## Au₆BaGe (space group #166), (101̄0) surface plane, 9.8 Å thin film
WC results
computed band gap: 0.00 eV

## Rh₂RuZr₃ (space group #164), (101̄0) surface plane, 8.0 Å thin film
r²SCAN results
computed band gap: 0.00 eV

## NbCoP (space group P-62m), (10-10) surface, 10.4 Å film
HISS results
computed band gap: 0.00 eV

## GeSb2Se4 (space group Cm)
HSE06 results
computed band gap: 0.34 eV

## Pt₃PdZr₂Mg₂ (space group #44)
HSE06 results
computed band gap: 0.00 eV

## Sr2Ni3, (110) film, about 9 Å thick, with La for the outermost Sr
HSE06 results
computed band gap: 0.00 eV

## Pb₈Se₃S₃Te₂ (space group #22)
LDA results
remark: doubtful: the gap is so narrow that the bands may be crossed or inverted
computed band gap: 0.06 eV

## Lu2Si2O7 (space group C2/m)
DD-RSH-CAM results
computed band gap: 8.48 eV
measured: optical gap 7.15 eV (10 K, exciton peak in synchrotron VUV luminescence excitation)

## AgSrTeF (space group #129), (100) surface plane, 8.6 Å thin film
LDA results
computed band gap: 0.87 eV

## Co₃FeSc₂, (101̄0) thin film, around 8 Å in thickness, indices relative to the ordered structure's axes
HSE06 results
computed band gap: 0.00 eV

## LaSO (space group #64)
r²SCAN results
computed band gap: 1.87 eV
measured: optical gap 2.56 eV (the onset of absorption within the sulphur pairs, at an unstated temperature, by diffuse reflectance, on a powder)

## ZnHg₂Te₃ (space group #156), (112̄0) surface plane, 9.0 Å thin film
LDA results
computed band gap: 0.86 eV

## CuYO₃ (space group #62), (100) surface plane, 12.4 Å thin film
HSE06 results
computed band gap: 1.69 eV

## Co₆HfSi₆ (space group #191)
r²SCAN results
computed band gap: 0.00 eV

## Sb₂SSeI₂ (space group #6), 2D sheet, 3L
HSE06+D3(BJ) results
computed band gap: 1.39 eV

## Ni₄PtCo₂ (space group #44), (100) surface plane, 3.8 Å thin film
WC results
computed band gap: 0.00 eV